According to DFT (r2SCAN), Hg6TeS2Se3 (Cm) has a calculated band-gap energy of 0.0 eV.

According to GW (G0W0@PBE), GeSiO4 (Cmmm) has a calculated band-gap energy of 5.6 eV.

According to GW (G0W0@PBE), rhombohedral BaTiO3 (R3m) (-1.5% uniaxial strain along [0001]) has a calculated band-gap energy of 3.7 eV. Experiment gives BaTiO3 (P4mm) a band gap of 3.3 eV (n-type).

According to DFT (PBEsol), Mg2SSe (Pmn21) has a calculated band-gap energy of 2.7 eV.

According to DFT (r2SCAN), Zr3HfS8 (R-3m) (under 7.5 GPa pressure) has a calculated band-gap energy of 0.0 eV.

According to DFT (r2SCAN), In2ZnSe4 (Aem2) has a calculated band-gap energy of 1.4 eV. As measured, In2ZnSe4 (phase not stated) has a band gap of 1.82 eV (single crystal, photoelectric measurements).

At the GW (G0W0@PBE) level, GaS (R-3m) shows a calculated band-gap energy of 2.4 eV. Measurements on GaS (3-layer polytype, R-3m) find a band gap of 2.55 eV (film, room-temperature photoluminescence).

According to MS2, HfSSe (P3m1) has a calculated band-gap energy of 0.7 eV.

At the revTPSS level, Nb4AsP3 (C2) (+2.4% biaxial strain in the (001) plane, other dimensions held) shows a calculated band-gap energy of 0.0 eV.

At the HSE06@PBE level, Ge4SSe3 (Pm) (remark: doubtful: the step to a band edge, which was taken from another method's bands, may not hold here) shows a calculated band-gap energy of 1.3 eV. Measurements on GeS0.25Se0.75 (alloy, Pnma) find a band gap of 1.27 eV (nanostructure, diffuse reflectance).

According to AM05, orthorhombic WP has a calculated band-gap energy of 0.0 eV. In the lab, it shows a band gap of 0 eV (B31, a metal, no gap).

At the HSE06@PBE level, orthorhombic HfSrO3 (Pnma) shows a calculated band-gap energy of 6.0 eV. Experiment gives HfSrO3 (Pnma) a band gap of 6.1 eV (film, spectroscopic ellipsometry).

According to DFT (PBE), AlSc5N6 (C2/m) (under biaxial strain of -1.5% in the (001) plane, other dimensions fixed) (remark: doubtful: so small a gap may close between the k-points) has a calculated band-gap energy of 0.1 eV.

According to DFT (PBEsol), Ni4PtFe3 (R-3m) (under biaxial strain of +2.25% in the (0001) plane, other dimensions fixed) has a calculated band-gap energy of 0.0 eV.

At the WC level, Al2Ga3InN6 (P3m1) (ε_biax = +1.2% in the (0001) plane) shows a calculated band-gap energy of 1.0 eV.

At the DFT (PBEsol) level, GaInSc2N4 (P3m1) (P3m1 chemical order, 10% hetero-pairs) shows a calculated band-gap energy of 1.3 eV.